Computed values

According to DFT-HSE06, Fe8Co2AlSn (space group I4/mmm, tetragonal) has an E_form of -0.08 eV atom⁻¹.

At the optB86b-vdW level, ScPt2Cd (space group Fmmm, orthorhombic) shows a theoretical band-gap energy of 0.00 eV.

At the DFT (LDA) level, Cr3Si-type Nb3Rh shows a cell volume per atom of 16.3 Å³ per atom. In experiments on it, the volume is 16.73 Å³/atom (diffraction).

At the DFT-r2SCAN level, HgGa4Sb4Te (space group R3m, rhombohedral) (uniaxial strain ε = +1% along [11-20]) (remark: doubtful: differences from other cells or methods may come from unequal k-meshes, smearings or other settings; without LO-TO splitting) shows a highest-frequency Γ mode without LO–TO splitting of 221 cm-1.

According to r2SCAN+rVV10, InNiF6 (space group R-3, rhombohedral) (uniaxial strain ε = +1.5% along [0001]) has a net spin moment of 0.38 Bohr magnetons per atom.

At the DFT-r2SCAN level, LiO8 (space group Cm) (+1.5% shear strain between [010] and [100]) shows a DOS within ~0.2 eV of EF of 0.281 states/eV per atom, a total energy per atom referenced to zero strain of 0.074 meV atom⁻¹ and a shear component of the stress tensor of 0.477 GPa.

According to DFT (LDA), Hf2AuB2 (space group Cmmm, orthorhombic) (remark: doubtful: it includes the strain energy of another functional's geometry) has an E_form of -0.80 eV atom⁻¹.

At the DFT-r2SCAN level, NbV3Ni8 (space group Immm, orthorhombic) (+1% biaxial strain in (001), no Poisson relaxation) (remark: without LO-TO splitting) shows a highest-frequency Γ mode without LO–TO splitting of 280 cm-1.

At the DFT-r2SCAN level, Hg2SnSiAs4 (space group I-4, tetragonal) shows an E_form of -0.05 eV atom⁻¹.

According to PET-OMat-S (machine-learned potential), Zr2Cu4ZnAl (space group P-3m1, trigonal) has a C44 of 54.65 GPa, a Poisson's ratio (Voigt–Reuss–Hill average) of 0.301, a polycrystalline P-wave velocity of 5.272 km s⁻¹, a vt (polycrystal) of 2.812 km s⁻¹ and a Debye temperature from elastic wave velocities of 375.5 K.

At the DFT-r2SCAN level, Ga6N2P3As (space group P3m1, trigonal) (+1% (0001) biaxial strain) shows a lowest optical-branch frequency at the BZ center (negative for an imaginary mode) of 47.12 cm-1.

At the GW (G0W0 from HSE06) level, Ba2LaTaO6 (space group R-3, rhombohedral) shows a theoretical min. direct gap of 5.717 eV.

At the MS-B86bl level, TiCrSn2O8 (space group Immm, orthorhombic) shows a net spin moment of 0.17 Bohr magnetons per atom.

At the DFT-r2SCAN level, Mg6Te5S (space group P31m, trigonal) shows a theoretical band-gap energy of 2.93 eV.

According to DFT-HSE06, Pd5Ag (space group P4/mmm, tetragonal) has a DOS within ~0.2 eV of EF of 1.036 states/eV per atom.

According to vdW-DF2, BaCu2Al (space group R-3m, rhombohedral) has a cell volume per atom of 24.9 Å³ per atom.

According to DFT-PBEsol, Zn4InGaO7 (space group P6_3/mmc, hexagonal) (uniaxial strain ε = +1% along [1-100]) has a lowest optical-branch frequency at the BZ center (negative for an imaginary mode) of 24.94 cm-1.

At the DFT-r2SCAN level, Ba2ZnF6 (space group P-3m1, trigonal) (uniaxial strain ε = +1.5% along [0001]) shows an average Poisson strain of -0.479 %.

At the DFT-HSE06 level, GaBr2I (space group C2/m, monoclinic) shows a theoretical band-gap energy of 2.41 eV.

At the DFT-r2SCAN level, Ag2CdSiS3Se (space group Cm, monoclinic) shows a lowest optical-branch frequency at the BZ center (negative for an imaginary mode) of 34.26 cm-1.

According to DFT-PBEsol, Cd2Mg2SSe3 (space group P3m1, trigonal) has a lowest optical-branch frequency at the BZ center (negative for an imaginary mode) of 30.97 cm-1.

According to PET-MAD-S 1.6 (machine-learned potential), In5GaSb6 (space group C222) has a Debye temperature from elastic wave velocities of 202.7 K.

According to HSE06+D3, TeAsCl (space group P3m1, trigonal) has a lowest optical-branch frequency at the BZ center (negative for an imaginary mode) of 87.45 cm-1.

According to DFT (LDA), ZrVW (space group Imma, orthorhombic) (remark: doubtful: it includes the strain energy of another functional's geometry) has an E_form of -0.06 eV atom⁻¹.